## Li5Ir2Sn in Pn-3m
r2SCAN meta-GGA results
cell volume per atom: 14.4 Å3/atom

## PtK₂S₂ in Immm
r2SCAN meta-GGA results
calculated electronic band gap: 1.43 eV

## InRh₂Zr₂ in P4/mbm
DFT (PBE) results
cell volume per atom: 19.0 Å3/atom

## TlRbTe in P2₁/m
HSE06 hybrid DFT results
calculated minimum direct band gap: 2.16 eV

## AuBeF₄ in I4/mcm
r2SCAN+rVV10 results
highest magnetic moment on any atom: 0.56 Bohr magnetons
saturation magnetization: 0.00 T
E(lowest non-FM order) − E(FM): -11 meV per magnetic atom

## Ni₄ZrAs₂ in P4₂/mnm
DFT (PBE) results
net magnetic moment μ: 0.00 μB/atom

## Zn₈Hf₄La in I4/mmm
r2SCAN meta-GGA results
crystallographic density Dx: 9.63 g/cm3
decomposition energy (negative if stable): 110 meV per atom
cohesion energy: 3.36 eV per atom
DOS(EF): 0.71 per eV per atom

## PbCuO2 in Imma, double counting: following, kelvin: 600
PBEsol+DMFT at 600 K results
spectral weight on magnetic ions normalised to the total at the poorer edge of the DMFT energy gap, assigned 0 if there is no gap or a broad band sets it: 39 %

## AgRh₂Ce in P4/mmm
DFT (PBE) results
net magnetic moment μ: 0.00 μB/atom

## Be₂B₉N₉ in R3m
r2SCAN meta-GGA results
highest magnetic moment on any atom: 0.10 Bohr magnetons
saturation magnetization: 0.03 T
absolute DOS spin polarization at EF: 30 %
E(lowest non-FM order) − E(FM): 48 meV per magnetic atom

## Pd3S4Cl2 in C2/m
rev-vdW-DF2 results
calculated electronic band gap: 0.46 eV

## TaDyO₄ in C2/c
HSE06 hybrid DFT results
remark: 4f levels left out
calculated electronic band gap: 5.73 eV

## Pb2YSbO6 in Fm-3m
DD-r2SCANH with spin-orbit coupling results
calculated electronic band gap: 3.73 eV

## V2P in Pnma
r2SCAN meta-GGA results
shear modulus μ: 113.9 GPa
Young's modulus E: 291 GPa

## V₅Fe₃O₁₂ in R3
r2SCAN+U results
highest magnetic moment on any atom: 3.90 Bohr magnetons
saturation magnetization: 0.00 T
E(lowest non-FM order) − E(FM): -125 meV per magnetic atom

## ZnCu₂La₂Ba₂SiO₁₀ in Fmm2
r2SCAN meta-GGA results
max. AM spin splitting: 0.23 eV
avg. altermagnetic splitting ΔE_avg: 0.065 eV
energy of the lowest non-altermagnetic order relative to the lowest altermagnetic order: 5.6 meV per magnetic atom

## Bi₂BaO₄ in C2/m
DFT (PBEsol) results
cell volume per atom: 20.7 Å3/atom

## Hf₂MnTe₂ in I4/mmm
r2SCAN+rVV10 results
highest magnetic moment on any atom: 3.79 Bohr magnetons
saturation magnetization: 0.00 T
absolute DOS spin polarization at EF: 0.0 %
E(lowest non-FM order) − E(FM): -7 meV per magnetic atom

## Ni5O8 in C2/m
r2SCAN meta-GGA results
calculated minimum direct band gap: 0.92 eV

## AlOsMnCr in F4̄3m
r2SCAN meta-GGA results
formation enthalpy: -0.30 eV per atom

## Al₈Fe₄Mg in I4/mmm, u: 6.6, double counting: fixed, kelvin: 600
PBEsol+DMFT at 600 K with U = 6.6 eV and a fixed double counting results
spectral weight on magnetic ions normalised to the total at the poorer edge of the DMFT energy gap, assigned 0 if there is no gap or a broad band sets it: 0.0 %

## BaPtGe2As in I4mm
r2SCAN meta-GGA results
net magnetic moment μ: 0.00 μB/atom

## Dy2SiTe in R-3m
DFT (PBEsol) results
cell volume per atom: 26.0 Å3/atom

## Ba₃GeWO₈ in R3m
an optimally tuned hybrid (PBE-based, with a spin-orbit correction) results
calculated difference between the minimum direct gap and the fundamental gap with the optimally tuned hybrid functional: 0.02 eV

## OsEuB₄ in Cmmm
r2SCAN meta-GGA results
formation enthalpy: -0.44 eV per atom

## NbN in Pm3̄m
r2SCAN meta-GGA results
cell volume per atom: 12.7 Å3/atom
measured: NbN (Fm-3m): volume 10.50 Å³/atom (diffraction)

## CuKF₄ in Cmc2₁
r2SCAN+rVV10 results
formation enthalpy: -2.22 eV per atom

## W₄TaGe₂Si in I4/mcm
r2SCAN meta-GGA results
cell volume per atom: 15.1 Å3/atom

## FeRb₂F₅ in Pnma
r2SCAN+U results
cell volume per atom: 16.4 Å3/atom
measured: volume 16.48 Å³/atom (diffraction)

## Li8Sb2O8(O2) in Pc
HSE06 hybrid DFT results
calculated electronic band gap: 3.75 eV

## NaCaHoH6 in P-6
r2SCAN meta-GGA results
remark: 4f moments left out
net magnetic moment μ: 0.00 μB/atom

## Hg2TaBr6 in P-1
r2SCAN+rVV10 results
net magnetic moment μ: 0.00 μB/atom